Simulation summary

akimotoite (MgSiO3) (R-3, #148), (0001) plane strained biaxially by -2%; PBEsol; V/N: 8.7 Å³ per atom [experimental value: unstrained MgSiO3 (R-3): volume = 8.75 Å³/atom (diffraction)]
TiSi3O8 (R-3m, #166), R-3m-type order, 50% pairs of dissimilar atoms; PBEsol; V/N: 18.8 Å³ per atom
BeCl2 (Fm-3m, #225); CHGNet 0.3.0+D3(BJ) (machine-learned potential); V/N: 15.7 Å³ per atom [experimental value: BeCl2 (Ibam): volume = 22.58 Å³/atom (diffraction)]
Al13Os4 (C2/m, #12), +1.5% strain applied along the [100] axis; SCAN; V/N: 15.2 Å³ per atom
Cd5S3Se2 (R3m, #160); Stillinger-Weber (force field); V/N: 25.9 Å³ per atom
Sn2Ge5Si (P3m1, #156); PBE; V/N: 26.4 Å³ per atom
In3GaP4 (P-43m, #215), (111) plane strained biaxially by +2.4%; PBE; V/N: 25.8 Å³ per atom
Mg2CdZnS4 (I-42m, #121), (001) plane strained biaxially by +1.2%; PBE; V/N: 23.1 Å³ per atom
LaZn (Pm-3m); r2SCAN; V/N: 26.4 Å³ per atom [experimental value: volume = 26.37 Å³/atom (diffraction)]
Pd2Ge (P63/mmc, #194); r2SCAN; V/N: 15.0 Å³ per atom
NaCoO2 (P-3m1, #164); PBE; V/N: 9.9 Å³ per atom
SnGeSi2O8 (C2, #5), -1.6% strain applied along the [100] axis; PBEsol; V/N: 15.2 Å³ per atom
Fe (Fm-3m, #225); PBEsol (remark: doubtful); V/N: 9.9 Å³ per atom [experimental value: volume = 11.58 Å³/atom (diffraction)]
Pt2Ru2GeSi3 (Pm, #6); SevenNet-0 (machine-learned potential); V/N: 14.8 Å³ per atom
TiCrP (P-62m, #189); PET-OMat-S (machine-learned potential); V/N: 12.8 Å³ per atom [experimental value: volume = 12.96 Å³/atom (diffraction)]
NiAu2O4 (I41/a), -0.5% biaxial strain in the (001) plane; PBE; V/N: 12.2 Å³ per atom
HgCdTe2 (R-3m, #166); PBEsol; V/N: 27.2 Å³ per atom
LaEuP2O8 (I-4m2, #119), (110) plane strained biaxially by +1%; PBEsol; V/N: 13.2 Å³ per atom
CoNi2Cu (P4mm), -2% biaxial strain in the (001) plane; PBE; V/N: 11.0 Å³ per atom
WMoS4 (P-6m2, #187), (0001) plane strained biaxially by +1%; GFN1-xTB (tight binding) (remark: doubtful: it relaxed to a cell whose proportions differ from the given one's by over 8%); V/N: 17.6 Å³ per atom
HfZr4Ti3Si8 (Pm, #6), (001) plane strained biaxially by +0.75%; PBE; V/N: 16.8 Å³ per atom
LuCu4Al8 (I4/mmm), +1% biaxial strain in the (001) plane; PET-MAD-S 1.6 (machine-learned potential); V/N: 14.9 Å³ per atom
TaNb3Se8 (P2/m), +0.75% uniaxial strain along [100]; r2SCAN; V/N: 22.6 Å³ per atom
Ba2TiCrO6 (P3m1, #156); PBE+U; V/N: 13.3 Å³ per atom